{"formula": "In2GeSiO7", "sg": "Cm", "xc": "r²SCAN", "lattice constant a [Å]": 6.656, "lattice constant b [Å]": 8.747, "lattice constant c [Å]": 4.838}
{"formula": "KNi2In9", "sg": "P6/mmm", "xc": "PBEsol", "lattice constant a [Å]": 8.697, "lattice constant c [Å]": 4.305, "experiment": "a = 8.791, c = 4.238 Å (293 K, diffraction)"}
{"formula": "WN", "sg": "P63mc", "xc": "PBEsol", "lattice constant a [Å]": 2.887, "lattice constant c [Å]": 6.395, "density [g/cm³]": 14.23, "mean distance to the nearest neighbour [Å]": 1.985, "shortest distance between two atoms [Å]": 1.985, "experiment": "WN (phase not stated): density = 15940 kg/m³"}
{"formula": "ordered ZnS0.8Se0.2", "sg": "I-4", "case": "point defect Ga_Zn (next to 4 S), 1 in 15", "xc": "PBE", "lattice constant a [Å]": 8.750, "lattice constant c [Å]": 5.532, "mean distance from the doped site to its 4 nearest neighbours [Å]": 2.502, "change in volume per atom [%]": 1.609}
{"formula": "WGe", "sg": "P213", "case": "point defect P_Ge, 25% P", "xc": "r²SCAN", "lattice constant a [Å]": 4.937, "mean distance from the doped site to its 13 nearest neighbours [Å]": 2.827, "change in volume per atom [%]": -2.023}
{"formula": "ordered Mo0.5W0.5Se2", "sg": "C2/m", "xc": "PBE+D3(BJ)", "lattice constant a [Å]": 26.14, "lattice constant b [Å]": 3.279, "lattice constant c [Å]": 5.680, "density [g/cm³]": 8.327, "mean distance to the nearest neighbour [Å]": 2.529, "β of the conventional cell [°]": 102.5}
{"formula": "TaBaS3", "sg": "P63/mmc", "xc": "PBEsol", "lattice constant a [Å]": 6.794, "lattice constant c [Å]": 5.648, "density [g/cm³]": 6.096, "mean distance to the nearest neighbour [Å]": 2.658, "shortest distance between two atoms [Å]": 2.474, "experiment": "a = 6.846, c = 5.744 Å (X-ray diffraction), density = 5.8 g/cm³ (hexagonal, BaVS3 type)"}
{"formula": "Ni7Si4", "sg": "P-6m2", "case": "point defect Al_Si (3-fold site), 25% Al", "xc": "PBE", "lattice constant a [Å]": 3.894, "lattice constant c [Å]": 9.890, "mean distance from the doped site to its 3 nearest neighbours [Å]": 2.248, "change in volume per atom [%]": 2.083}
{"formula": "C15 HfV2", "sg": "Fd-3m", "xc": "PBE", "lattice constant a [Å]": 7.317, "experiment": "a = 7.398 Å (diffraction)"}
{"formula": "ordered Sn0.25Si0.75", "sg": "R3m", "case": "point defect Bi_Si (next to 4 Si), 16.7% Bi", "xc": "PBEsol", "lattice constant a [Å]": 4.140, "lattice constant c [Å]": 21.21, "mean distance from the doped site to its 4 nearest neighbours [Å]": 2.741, "change in volume per atom [%]": 12.44}
{"formula": "Sn2SSe3", "sg": "P2/m", "case": "Cl substituting for S, 1 in 4", "xc": "r²SCAN+D3(BJ)", "lattice constant a [Å]": 6.580, "lattice constant b [Å]": 3.809, "lattice constant c [Å]": 12.32, "mean distance from the doped site to its 3 nearest neighbours [Å]": 2.793, "change in volume per atom [%]": 0.828}
{"formula": "SnSi4C3Ge2", "sg": "P3m1", "xc": "PBEsol", "lattice constant a [Å]": 3.468, "lattice constant c [Å]": 14.71, "density [g/cm³]": 4.468, "mean distance to the nearest neighbour [Å]": 2.013, "shortest distance between two atoms [Å]": 1.873}
{"formula": "PdNi", "sg": "R-3m", "case": "Al substituting for Ni, 6.25% Al", "xc": "LDA", "lattice constant a [Å]": 2.637, "lattice constant c [Å]": 12.39, "mean distance from the doped site to its 12 nearest neighbours [Å]": 2.625, "change in volume per atom [%]": 0.552}
{"formula": "GaScYN3", "sg": "P3m1", "case": "under -3% of biaxial strain in the (0001) plane", "xc": "PBE", "lattice constant a [Å]": 3.170, "lattice constant c [Å]": 7.883}
{"formula": "NaScCl4", "sg": "Pbcn", "xc": "PBE", "lattice constant a [Å]": 6.340, "lattice constant b [Å]": 15.63, "lattice constant c [Å]": 6.411, "experiment": "a = 6.188, b = 15.543, c = 6.367 Å (diffraction, on the paper's own axes)"}
{"formula": "Co7Mn", "sg": "R-3m", "case": "point defect Al_Co (site 1 of 4), 1 in 28", "xc": "PBEsol", "lattice constant a [Å]": 3.938, "lattice constant c [Å]": 19.34, "mean distance from the doped site to its 8 nearest neighbours [Å]": 2.422, "change in volume per atom [%]": 0.354}
{"formula": "Sn2GeSeTe2", "sg": "P3m1", "xc": "PBE", "lattice constant a [Å]": 4.331, "lattice constant c [Å]": 10.97, "density [g/cm³]": 6.003, "mean distance to the nearest neighbour [Å]": 2.942, "shortest distance between two atoms [Å]": 2.890}
{"formula": "GaAl5N6", "sg": "P31m", "xc": "LDA", "lattice constant a [Å]": 5.371, "lattice constant c [Å]": 4.993}
{"formula": "ordered W0.5Mo0.5O3", "sg": "P4cc", "xc": "r²SCAN", "lattice constant a [Å]": 5.180, "lattice constant c [Å]": 8.082}
{"formula": "ordered GeS0.5Se0.5", "sg": "R3m", "case": "point defect Cu_Ge (site 1 of 2), 25% Cu", "xc": "LDA", "lattice constant a [Å]": 3.703}
{"formula": "PtNiGeSi", "sg": "Pm", "case": "Zn substituting for Pt (next to 2 Ge, 2 Ni, 2 Pt and 4 Si), 1 in 8", "xc": "PBE", "lattice constant a [Å]": 5.402, "lattice constant b [Å]": 3.605, "lattice constant c [Å]": 6.012, "mean distance from the doped site to its 10 nearest neighbours [Å]": 2.685, "change in volume per atom [%]": 0.320}
{"formula": "PtNi3Al4", "sg": "P4/mmm", "xc": "PBEsol", "lattice constant a [Å]": 2.897, "lattice constant c [Å]": 11.81, "density [g/cm³]": 8.026, "mean distance to the nearest neighbour [Å]": 2.506, "shortest distance between two atoms [Å]": 2.486}
{"formula": "cristobalite-type BPO4", "sg": "I-4", "case": "Sn substituting for P, 1 in 5", "xc": "PBE", "lattice constant a [Å]": 4.527, "lattice constant c [Å]": 6.851, "mean distance from the doped site to its 4 nearest neighbours [Å]": 1.955, "change in volume per atom [%]": 6.172}
{"formula": "Al2In2As3Sb", "sg": "R3m", "xc": "PBEsol", "lattice constant a [Å]": 4.226, "lattice constant c [Å]": 41.72}